Computed values

Formula  Symmetry  Case  Functional  Remark  Result  observed
monoclinic ordered Ba$_{0.5}$Ca$_{0.5}$N$_2$  #5  under biaxial strain of -2% in the (001) plane  MS-PBEl  -  density of states within about 0.2 eV of the Fermi level 0.475 states/eV per atom  -
trigonal InAl$_2$AsBi$_2$  #156  -  HSE  -  energy of formation -0.11 eV/atom  -
rhombohedral LuInB$_2$O$_6$  #148  -  PET-OMAD-S (machine-learned potential)  -  shear modulus (Hill average) 55.62 GPa; Young's modulus (Hill average) 146.8 GPa; highest zone-centre vibration of the computed cell 1193 cm⁻¹; energy of mixing from LuBO3 and InBO3 in the R-3c structure 1.283 meV/atom; Poisson's ratio (Hill average) 0.320; longitudinal speed of sound in a polycrystal 5.850 km/s  -
tetragonal HfThCl$_8$  #119  -  GGA-PBEsol  doubtful: the cell and its end members may not have kept one structure  energy of mixing from ThCl4 and HfCl4 in the I41/amd structure 18.57 meV/atom  -
trigonal Rb$_2$PbCl$_6$  #164  -  HISS+SOC  doubtful  hole mass (harmonic mean over directions) 1.522 m_e  -
Al2SiGeTe6  Cm  -  DFT-LDA  -  bulk modulus 30 GPa  -
rhombohedral B$_4$PAs$_2$Sb  #160  -  MS2  doubtful: it includes the strain energy of another functional's geometry  energy of formation -0.02 eV/atom  -
AuAl4Si  P4/mmm  -  HSE  -  calculated band gap 0.00 eV  -
orthorhombic LaAlO$_3$  #74  -  r²SCAN  -  volume 10.9 Å³/atom  LaAlO3 (Pm-3m): volume 11.08 Å³/atom (diffraction)
trigonal Ta$_3$TiVN$_5$  #156  -  r²SCAN  -  volume 10.2 Å³/atom  -
tetragonal Li$_2$ZnSiSe$_4$  #82  lattice parameters set to Li$_2$CdSiSe$_4$ values  HSE  -  calculated band gap 3.49 eV  -
trigonal GaAsSiSe  #156  -  rev-vdW-DF2  doubtful  mean electron mass 0.24 m_e  -